First-principles data

DFT-r2SCAN predicts that alpha-quartz SiO2 (P3221) has a formation energy from the elements of -3.1 eV atom⁻¹. As measured, it has a formation enthalpy of -910.9 kJ/mol (298 K, Kubaschewski thermochemical tables).
PBE+D3(BJ) predicts that LaGaTe₃ (No. 156) (remark: without LO-TO splitting) has a highest phonon wavenumber at q = 0 (without LO–TO splitting) of 219 cm⁻¹.
PET-OMAD-S (machine-learned potential) predicts that RhCu₃ (No. 65) (under biaxial strain of +1.5% in the (001) plane) has a V/N of 12 Å³ per atom.
DFT-PBEsol predicts that BaPbTi₂O₆ (No. 38) (remark: without LO-TO splitting) has a highest phonon wavenumber at q = 0 (without LO–TO splitting) of 680 cm⁻¹.
DFT-r2SCAN predicts that FeMn₂Ni (No. 123) (remark: not the ground state) has a near-Fermi-level density of states (DOS, window half-width ≈ 0.2 eV) of 0.816 states/eV per atom, a ⟨vF⟩ of 3.195 10⁵ m/s, a spin polarization near EF of 9.71 % and a highest spin magnetic moment among all atomic sites of 3.262 μ_B.
DFT-r2SCAN predicts that WTaSi₂ (No. 187) (remark: without LO-TO splitting) has a highest phonon wavenumber at q = 0 (without LO–TO splitting) of 428 cm⁻¹.
PBE+D3(BJ) predicts that InGaSeTe (No. 160) has a formation energy from the elements of -0.3 eV atom⁻¹.
HSE06@PBE gives CsPt₂Se₃ (No. 166) (with the lattice vectors of CsPt₂S₃) a computed minimum direct band gap of 1.572 eV.